Computed values

We ran RPA@r2SCAN on WTe₂ in P6₃mc, #186 and found that its formation energy from the elements is 0.1 eV atom⁻¹. When WTe2 (Pmn21) is measured, the formation enthalpy is -38 kJ/mol (single crystal, 298.15 K, fluorine combustion calorimetry).

When Nb₄GaC₃ in P6₃/mmc, #194 (+1.6% biaxial strain in the (0001) plane, other dimensions held) is calculated with PET-MAD-S 1.6 (machine-learned potential), the total energy per atom referenced to zero strain is 8.972 meV/atom and the half-trace of the in-plane stress tensor (compression negative) is 6.835 GPa.

When LaPtCuIn₂ in P4/nmm, #129 is calculated with PET-OMat-S (machine-learned potential), the volume is 23 Å³/atom.

We ran rev-vdW-DF2 on AlIn2Se3 in P1 (+3.6% uniaxial strain along [010], other dimensions held) and found that its total energy per atom referenced to zero strain is 7.257 meV/atom and its applied uniaxial stress (σ > 0 for tension) is 2.266 GPa.

We ran r²SCAN on ordered Mg₀.₂₅Zn₀.₇₅Se in P-43m, #215 and found that its average electron effective mass is 0.15 m0.

When alpha-CsPbBr₃ (+0.5% uniaxial strain along [110]) is calculated with LDA, the computed electronic band gap is 1.1 eV.

When RuSn2 in I4/mcm is calculated with r2SCAN-L, the volume is 20 Å³/atom. Experiment gives it a volume of 19.37 Å³/atom (diffraction).

We ran optB86b-vdW+U on GdAgOSe in P4/nmm, #129 and found that its highest spin moment of any atom is 6.846 μB.

We ran r²SCAN on Fe₃Al₂Sn in P-3m1, #164 (remark: doubtful) and found that its minimum optical phonon frequency ω_min at the Γ point (imaginary modes negative) is 21.36 cm^-1.

When Cu₄InSn₂Sb in I4/mmm, #139 is calculated with PET-OMat-S (machine-learned potential), the formation energy from the elements is 0.2 eV atom⁻¹.

We ran GGA-PBEsol on NbAs in I41md and found that its volume is 17 Å³/atom. Experiment gives NbAs (I41md) a volume of 17.39 Å³/atom (diffraction).

We ran GGA-PBEsol on La₅InSe₄ in I4/m, #87 (+2% uniaxial strain along [110]) and found that its density of states within about 0.2 eV of the Fermi energy is 0.492 states/eV per atom, its total energy per atom referenced to zero strain is 2.736 meV/atom and its applied uniaxial stress (σ > 0 for tension) is 1.551 GPa.

When GdSn in Pm-3m, #221 (on the lattice of LaSn) is calculated with GGA-PBEsol, the average electron speed at the Fermi level is 2.867 10⁵ m/s, the DOS spin polarization near E_F is -12.11 % and the highest spin moment of any atom is 7.066 μB.

When CeIrCoSi₂ in F222, #22 is calculated with N12 (remark: doubtful: it includes the strain energy of another functional's geometry), the energy relative to the I-4m2 ordering is -1.941 meV/atom.

We ran HSE06 on Na₂GaH₅ in P4/mmm, #123 and found that its average electron effective mass is 0.38 m0.

We ran rVV10 on C₄H₅BrClN₃ in P-1, #2 (at 1 GPa) and found that its computed electronic band gap is 2.1 eV.